Simulation summary

crystal	symmetry	lab value	theory	result
Ba2ZrSnO6	P4/mmm	BaZr0.5Sn0.5O3 (alloy, Pm-3m): band gap = 4.2 eV (UV-vis diffuse reflectance at room temperature)	GGA-PBE	calculated bandgap 3.11 eV
In2AlGaS6	Cm	-	GGA-PBE	volume 21.7 Å³ per atom
SrSnHf2O6	#123	-	GGA-PBEsol	second-order elastic constant C33 367.0 GPa; second-order elastic constant C44 71.03 GPa; Hill-averaged Poisson ratio 0.276; polycrystalline longitudinal sound velocity 6.180 km s⁻¹; speed of sound (shear waves, polycrystal) 3.439 km s⁻¹; Debye temperature derived from elastic moduli 476.1 K
ordered Sc0.5In0.5N	#123	-	DFT-LDA	volume 11.7 Å³ per atom